Simulation summary

At the rev-vdW-DF2 level, FeNbO$_{6}$Sn$_{2}$ (#25) (uniaxial [010] strain of +1.6%, laterally clamped) shows a largest local spin magnetic moment μ$_{spin}$ of 3.880 Bohr magnetons, a strain-induced change in total energy of 1.426 meV atom⁻¹ and a uniaxial stress (+ tensile, − compressive) of 2.429 GPa. According to GGA-PBE, Fe$_{2}$SiV$_{3}$ (#227) has a largest local spin magnetic moment μ$_{spin}$ of 0.130 Bohr magnetons. In the lab, unstrained FeAs (MnP type, Pnma) shows an ordered moment of 0.5 μB (for Fe, double-helical magnetic order). At the GGA-PBEsol level, MnP-type iron monoarsenide (#62) (+0.8% (001) biaxial strain) shows a largest local spin magnetic moment μ$_{spin}$ of 0.953 Bohr magnetons, a strain-induced change in total energy of 1.501 meV atom⁻¹ and a mean in-plane stress (negative in compression) of 2.382 GPa. According to DFT-LDA, Cl$_{6}$CoCr (#146) has a largest local spin magnetic moment μ$_{spin}$ of 2.606 Bohr magnetons. According to r²SCAN, Bi$_{2}$MnO$_{6}$V (#15) has a largest local spin magnetic moment μ$_{spin}$ of 3.870 Bohr magnetons. According to AM05, HgV2P4O14 (P-1) has a largest local spin magnetic moment μ$_{spin}$ of 1.474 Bohr magnetons. At the r²SCAN level, Bi$_{2}$FeO$_{6}$V (#15) shows a largest local spin magnetic moment μ$_{spin}$ of 3.640 Bohr magnetons. At the PBE+U level, Ca3Cr2O6 (I4/mmm) shows a largest local spin magnetic moment μ$_{spin}$ of 2.870 Bohr magnetons. At the r²SCAN level, F$_{6}$FeO$_{3}$V$_{2}$ (#5) shows a largest local spin magnetic moment μ$_{spin}$ of 4.220 Bohr magnetons. According to PBE+U, As$_{2}$Cu$_{2}$NiO$_{7}$ (#15) has a largest local spin magnetic moment μ$_{spin}$ of 1.800 Bohr magnetons. At the GGA-PBE level, F$_{6}$KMn$_{2}$Rb (#225) (+1.5% (001) biaxial strain) shows a largest local spin magnetic moment μ$_{spin}$ of 4.410 Bohr magnetons, a strain-induced change in total energy of 2.044 meV atom⁻¹ and a mean in-plane stress (negative in compression) of 1.597 GPa. When LaCrO3 (Pnma) is measured, the ordered moment is 2.8 μB (powder, for Cr, neutron diffraction). According to GGA-PBEsol, cubic lanthanum orthochromite (remark: not the ground state) has a largest local spin magnetic moment μ$_{spin}$ of 2.186 Bohr magnetons. According to GGA-PBEsol, MnNiTi2O6 (R3) (+3.38% shear strain between [11-20] and [0001]) has a largest local spin magnetic moment μ$_{spin}$ of 4.096 Bohr magnetons. In the lab, LiFePO4 (olivine, Pnma) shows an ordered moment of 3.93 μB (single crystal, for Fe, 10 K, single-crystal neutron diffraction). According to GGA-PBE, LiFePO4 (Fdd2) (spins ferromagnetic) has a largest local spin magnetic moment μ$_{spin}$ of 3.320 Bohr magnetons. According to r²SCAN, lacunar spinel AlMo$_{4}$S$_{8}$ (#216) has a largest local spin magnetic moment μ$_{spin}$ of 0.170 Bohr magnetons. According to HSE, MnO$_{8}$SnTa$_{2}$ (#12) (AFM stacking of FM (001) layers) has a largest local spin magnetic moment μ$_{spin}$ of 4.561 Bohr magnetons. According to r²SCAN, BaNb$_{5}$O$_{16}$V (#38) has a largest local spin magnetic moment μ$_{spin}$ of 0.000 Bohr magnetons. At the HSEsol level, Ba2FeTaO6 (P4/mmm) (remark: not the ground state) shows a largest local spin magnetic moment μ$_{spin}$ of 4.227 Bohr magnetons. At the PBE+U level, EuCo9In2 (P4/mbm) shows a largest local spin magnetic moment μ$_{spin}$ of 6.710 Bohr magnetons. At the GGA-PBE level, CaNiO$_{6}$Si$_{2}$ (#15) (ε_[001] = +2%, uniaxial) shows a largest local spin magnetic moment μ$_{spin}$ of 1.625 Bohr magnetons, a strain-induced change in total energy of 1.952 meV atom⁻¹ and a uniaxial stress (+ tensile, − compressive) of 3.056 GPa. At the r²SCAN level, NaO$_{8}$Ti$_{2}$V$_{3}$ (#8) shows a largest local spin magnetic moment μ$_{spin}$ of 2.340 Bohr magnetons. At the r²SCAN level, hexagonal gadolinium sesquioxide shows a largest local spin magnetic moment μ$_{spin}$ of 6.753 Bohr magnetons. At the PBE+U level, BaMn$_{2}$O$_{7}$Sb$_{2}$ (#5) shows a largest local spin magnetic moment μ$_{spin}$ of 3.800 Bohr magnetons. According to PBEsol+SOC, Mn2AsCl (P4mm) has a largest local spin magnetic moment μ$_{spin}$ of 3.470 Bohr magnetons.